{"formula": "FeRh", "case": "(110) film, about 8 Å thick, with Mg for the outermost Fe", "xc": "DFT (PBEsol)", "computed bandgap [eV]": 0.00}
{"formula": "Ag2As2S3Se2Te", "sg": "Cm, monoclinic", "xc": "DFT (PBE)", "remark": "doubtful: the cell and its end members may not have kept one structure", "energy of mixing ΔE_mix (reference states: Ag2As2S3Te3 and Ag2As2S3Se3, both in space group Cm) [meV atom⁻¹]": -5.476}
{"formula": "LiNiO2(100) surface", "sg": "C2/m, monoclinic", "case": "t_film = 9.6 Å", "xc": "DFT (PBE)", "ionization potential (IP) [eV]": 6.39}
{"formula": "WNb", "sg": "Cmmm", "case": "(010) surface, 4.6 Å film", "xc": "r2SCAN meta-GGA", "remark": "doubtful: it includes the strain energy of another functional's geometry", "surface energy [J/m2]": 2.80}
{"formula": "alpha-Li3N", "case": "Pt incorporated on the Li sublattice (2-fold site), 1-in-24 doping, with +1% equibiaxial strain parallel to (0001)", "xc": "DFT (PBE)", "net spin magnetic moment per cell [μ_B]": 1, "largest local magnetic moment (spin contribution) [μ_B]": 0.401}
{"formula": "PbSSe2Zr", "sg": "Cm, monoclinic", "xc": "rev-vdW-DF2", "atomic volume [Å3/atom]": 26.6}
{"formula": "Pd5PtSi3", "sg": "Amm2, orthorhombic", "xc": "DFT (PBE)", "lowest Γ-point phonon frequency excluding acoustic modes (imaginary reported as negative) [cm-1]": 45.91}
{"formula": "InN3Sc2", "sg": "C2/m, monoclinic", "xc": "PET-OMat-S (machine-learned potential)", "ΔE_f [eV atom⁻¹]": -1.20}
{"formula": "Bi2GeS2Te2", "case": "2D form", "xc": "DFT (PBE)", "remark": "doubtful", "ionization potential (IP) [eV]": 5.20}
{"formula": "AlAs", "case": "thin film exposing the (110) face, approximately 14 Å thick, with N on the outermost As sites", "xc": "r2SCAN meta-GGA", "ionization potential (IP) [eV]": 4.74}
{"formula": "zinc blende CdS(110) surface", "case": "t_film = 16.7 Å", "xc": "PET-OMAD-S (machine-learned potential)", "surface energy [J/m2]": 0.42}
{"formula": "Hf2Nb3", "sg": "Fmmm", "case": "(010) surface, 7.4 Å film", "xc": "DFT (PBEsol)", "remark": "doubtful: it includes the strain energy of another functional's geometry", "surface energy [J/m2]": 2.04}
{"formula": "As3Ga6P2Sb", "sg": "P3m1, trigonal", "case": "Zn incorporated on the Ga sublattice (site 1 of 6), 1/18 substitution", "xc": "DFT (PBEsol)", "computed HOMO-LUMO gap [eV]": 0.000}
{"formula": "Ru3CoNi2Al6", "sg": "P-3m1", "case": "neutral Ru vacancy (site 2 of 2), 36-atom cell", "xc": "DFT (PBEsol)", "mean outward relaxation of the nearest neighbours around the defect [Å]": -0.084, "maximum host-atom displacement Δr_max [Å]": 0.136}
{"formula": "InSb-I(110) surface", "case": "t_film = 11.5 Å", "xc": "DFT (PBEsol)", "average nearest-neighbor distance [Å]": 2.810, "film thickness measured between the outermost atomic centers [Å]": 9.778, "closest atom–atom distance [Å]": 2.791}
{"formula": "CuTa(11-20) surface", "sg": "R-3m, rhombohedral", "case": "t_film = 7.0 Å", "xc": "DFT (PBE)", "computed bandgap [eV]": 0.00}
{"formula": "CuPt-type GaInP2(11-20) surface", "case": "t_film = 8.0 Å", "xc": "r2SCAN meta-GGA", "computed bandgap [eV]": 1.59, "lab value": "bulk Ga0.5In0.5P (CuPt-ordered, R3m): band gap = 1.85 eV (298 K, ordered alloy, smallest gap observed)"}
{"formula": "HgMg2Te5Zn2", "sg": "Cm, monoclinic", "xc": "DFT (PBE)", "unit cell dimension a [Å]": 7.843, "lattice parameter b [Å]": 4.529, "c-axis length [Å]": 18.72}
{"formula": "TlBi", "sg": "F-43m", "xc": "r2SCAN meta-GGA", "unit cell dimension a [Å]": 6.904, "calculated density [g cm⁻³]": 8.345, "average nearest-neighbor distance [Å]": 2.989, "closest atom–atom distance [Å]": 2.989}
{"formula": "N3Nb2Ti", "sg": "Cmcm, orthorhombic", "case": "Hf incorporated on the Nb sublattice (site 1 of 2), dopant: Hf, 25%", "xc": "DFT (PBEsol)", "density of electronic states g(E) within roughly 0.4 eV on either side of the Fermi level [states/eV per atom]": 0.403}
{"formula": "corundum-type O3Ti2(0001) surface", "sg": "R-3c, rhombohedral", "case": "t_film = 7.0 Å", "xc": "revPBE", "work function Φ [eV]": 2.91, "lab value": "O3Ti2 (R-3c): work function = 3.9 eV (single crystal, (10-12) face, UHV cleaved)"}
{"formula": "Fe2PdPt", "sg": "I4/mmm, tetragonal", "xc": "PET-OMat-S (machine-learned potential)", "B_0 [GPa]": 64}
{"formula": "C2SiW", "sg": "P3m1, trigonal", "case": "vanadium incorporated on the W sublattice (site 2 of 2), 1/8 substitution", "xc": "DFT (PBEsol)", "remark": "doubtful: the cells may differ in a second way, such as a distortion that only some of them made, so their differences needn't come from the stated change", "density of electronic states g(E) within roughly 0.4 eV on either side of the Fermi level [states/eV per atom]": 0.361}
{"formula": "GeO4Sn", "sg": "Cmmm, orthorhombic", "xc": "SevenNet-l3i5 (machine-learned potential)", "atomic volume [Å3/atom]": 11.2}
{"formula": "CdMgTe2", "sg": "R3m, rhombohedral", "xc": "HSE06@PBE", "computed bandgap [eV]": 1.92}
{"formula": "α-cristobalite O2Si", "sg": "P4_12_12, tetragonal", "xc": "DFT (PBEsol)", "computed bandgap [eV]": 5.55, "lab value": "O2Si (quartz, P3121): band gap = 9.0 eV (approximate)"}
{"formula": "GeSn", "sg": "P3m1, trigonal", "case": "neutral vacant Sn site (site 2 of 4), 32-atom simulation cell, Sn-rich chemical potentials", "xc": "PET-MAD-S 1.6 (machine-learned potential)", "formation energy E_f [eV]": 2.65}
{"formula": "monoclinic O4WZn", "xc": "PET-OMAD-S (machine-learned potential)", "atomic volume [Å3/atom]": 10.9, "lab value": "volume = 11.03 Å³/atom (diffraction)"}
{"formula": "AuRbS", "sg": "Cmcm, orthorhombic", "xc": "SevenNet-l3i5 (machine-learned potential)", "ΔE_f [eV atom⁻¹]": -0.78}
{"formula": "GeAsSe", "case": "neutral Se vacancy in a sheet, 24-atom cell", "xc": "DFT (PBEsol)", "vertical distance between the top and bottom atoms [Å]": 3.386, "mean outward relaxation of the nearest neighbours around the defect [Å]": -0.237, "maximum host-atom displacement Δr_max [Å]": 0.399}
{"formula": "As2In2MoW", "sg": "C2/m, monoclinic", "xc": "RPBE", "density of electronic states g(E) within roughly 0.2 eV on either side of the Fermi level [states/eV per atom]": 0.698}
{"formula": "Hf2N3Ti", "sg": "Immm, orthorhombic", "xc": "vdW-DF2", "computed bandgap [eV]": 0.00}